First-principles data

Within PET-OMat-S (machine-learned potential), monoclinic In7GaPSb7 in Cm, No. 8 is found to have a volume of 34.2 Å³ per atom. fcc Ni was studied in r2SCAN, where its density of states within about 0.2 eV of the Fermi energy equals 1.317 states/eV per atom, its avg. Fermi velocity vF equals 3.353 10⁵ m/s, its spin polarisation near the Fermi level equals -78.25 %, its Voigt–Reuss–Hill shear modulus equals 107.0 GPa, its VRH Young's modulus equals 277.3 GPa and its elastic stiffness constant C11 equals 316.0 GPa. Experiment gives it a shear modulus of 80 GPa, a Young's modulus of 214 GPa (cold drawn) and a C11 of 250 GPa (298 K). trigonal Cr2PtSe2Te4 in P3m1, No. 156 ((0001)-plane biaxial strain: -1.5%) was studied in rev-vdW-DF2, where its volume equals 23.5 Å³ per atom. hexagonal NaSb in P6_3/mmc, No. 194 was studied in PBEsol, where its volume equals 35.8 Å³ per atom. Experimentally, NaSb (P21/c) has a volume of 29.80 Å³/atom (diffraction). cubic perovskite CsCaCl3 ((110)-plane biaxial strain: -1.5%) was studied in r2SCAN+rVV10, where its volume equals 30.3 Å³ per atom. trigonal PbSnBi2 in P3m1, No. 156 ((0001)-plane biaxial strain: +1.5%) was studied in LDA (remark: doubtful), where its avg. Fermi velocity vF equals 5.410 10⁵ m/s. rhombohedral BiMn2ScO6 in R3, No. 146 ((0001)-plane biaxial strain: -0.8%) was studied in LDA+U, where its volume equals 11.2 Å³ per atom. tetragonal Al5P2As2Sb in I-4m2, No. 119 was studied in PBEsol, where its density ρ equals 3.385 g/cc, its average nearest-neighbor distance equals 2.444 Å, its a equals 4.027 Å, its unit cell dimension c equals 28.34 Å and its mean Al-site bond distance (CN = 4) equals 2.464 Å. monoclinic HfNb5N6 in C2/m, No. 12 (-1.5% axial strain in the [100] direction) was studied in SevenNet-0 (machine-learned potential), where its energy difference ΔE with respect to the unstrained lattice equals 1.678 meV atom⁻¹ and its applied uniaxial stress (σ > 0 for tension) equals -3.270 GPa. orthorhombic WGeSi in Amm2, No. 38 (+1% axial strain in the [010] direction) was studied in AM05, where its energy difference ΔE with respect to the unstrained lattice equals 1.842 meV atom⁻¹ and its applied uniaxial stress (σ > 0 for tension) equals 4.200 GPa. Within LDA, rhombohedral ordered In0.8Ga0.2Sb in R3m, No. 160 (remark: doubtful: it includes the strain energy of another functional's geometry) is found to have a formation energy per atom of -0.06 eV/atom. Within PBE, tetragonal ordered GaP0.25As0.75 in I-42m, No. 121 ((001)-plane biaxial strain: -1.5%) is found to have an a of 5.600 Å, a unit cell dimension c of 11.51 Å, a density ρ of 4.918 g/cc, an average nearest-neighbor distance of 2.418 Å, a shortest P–neighbor distance in the first coordination shell of 2.388 Å and a largest P–ligand distance in the first coordination shell of 2.388 Å. tetragonal ordered Cu3P0.5As0.5 in P4/mmm, No. 123 was studied in PET-OMAD-S (machine-learned potential), where its elastic stiffness constant C44 equals 35.65 GPa. Within SevenNet-l3i5 (machine-learned potential), cubic MgSiNi3 in Pm-3m, No. 221 is found to have a lowest optical phonon frequency at Γ (imaginary shown as negative) of -144.0 1/cm. Within r2SCAN+rVV10, rhombohedral Mg2ZrSiO6 in R3, No. 146 is found to have a formation energy per atom of -3.23 eV/atom. A 2D sheet of ordered In0.5Ga0.5Se was studied in PBE (remark: doubtful), where its ionisation energy equals 5.97 eV. α-Fe was studied in LDA (VWN), where its total magnetic moment per atom equals 2.07 Bohr magnetons per atom. Experimentally, it has a saturation moment per atom of 2.18 μB (mean moment per iron atom). ZrTiN2 in P4/mmm (+3% uniaxial strain along [001], other dimensions held) was studied in r2SCAN, where its density of states within about 0.2 eV of the Fermi energy equals 0.439 states/eV per atom, its avg. Fermi velocity vF equals 7.023 10⁵ m/s, its energy difference ΔE with respect to the unstrained lattice equals 15.23 meV atom⁻¹ and its applied uniaxial stress (σ > 0 for tension) equals 14.29 GPa. orthorhombic ZrPtSi in Pnma, No. 62 was studied in PBEsol, where its a equals 6.583 Å, its b-axis length equals 3.886 Å, its unit cell dimension c equals 7.535 Å, its density ρ equals 10.84 g/cc, its average nearest-neighbor distance equals 2.562 Å and its shortest Pt–neighbor distance in the first coordination shell equals 2.469 Å. Measurements on ZrPtSi (Pnma) find a = 6.597, b = 3.902, c = 7.54 Å (powder XRD, on the paper's own axes). trigonal Zr4SSe6Te in P3m1, No. 156 ((0001)-plane biaxial strain: +0.5%) was studied in PBE+D3(BJ), where its volume equals 24.7 Å³ per atom. rhombohedral ordered In0.2Ga0.8Sb in R3m, No. 160 (-0.5% axial strain in the [0001] direction) was studied in LDA, where its volume equals 28.9 Å³ per atom. Within PBEsol+U, tetragonal BaTiO3 ((001)-plane biaxial strain: -0.5%) is found to have a computed band gap of 2.09 eV. When unstrained BaTiO3 (perovskite, P4mm) is measured, the band gap is 3.3 eV (approximate). Within PBEsol, orthorhombic IrAuAg2 in Pmm2, No. 25 is found to have a density of states within about 0.2 eV of the Fermi energy of 0.694 states/eV per atom. hexagonal Pd2Na in P6_3/mmc, No. 194 was studied in PET-MAD-S 1.6 (machine-learned potential), where its volume equals 17.7 Å³ per atom. Within rev-vdW-DF2, trigonal Ge2SbAlSe5 in P3m1, No. 156 is found to have a formation energy per atom of -0.40 eV/atom. Within PBE, tetragonal ordered Cu2Sb0.5As0.5 in P4mm, No. 99 ((001)-plane biaxial strain: +0.75%) (remark: doubtful) is found to have an average of the two in-plane principal stresses (tension taken as positive) of 0.925 GPa. Within rigid-ion Morse (force field), monoclinic Li2ZrO3 ((001)-plane biaxial strain: -1%) is found to have a volume of 10.0 Å³ per atom. monoclinic InGa2Al3N6 in Cm, No. 8 (pressure: 16 GPa) was studied in LDA, where its computed band gap equals 2.76 eV. FeBC in P63mc (-0.5% biaxial strain in the (11-20) plane) was studied in PBE, where its total magnetic moment per atom equals 0.86 Bohr magnetons per atom. Within PBE, cubic CsRbO in F-43m, No. 216 is found to have a volume of 29.5 Å³ per atom. C54-TiSi2 (pressure: 8 GPa) was studied in PBEsol, where its volume equals 13.1 Å³ per atom. As measured, TiSi2 (Fddd) at ambient pressure has a volume of 14.14 Å³/atom (diffraction). Within LDA, orthorhombic Hg2ZnTe3 in Imm2, No. 44 ((010)-plane biaxial strain: -0.75%) is found to have a largest Zn–ligand distance in the first coordination shell of 2.615 Å and a strain along the (010) plane normal of 0.672 %.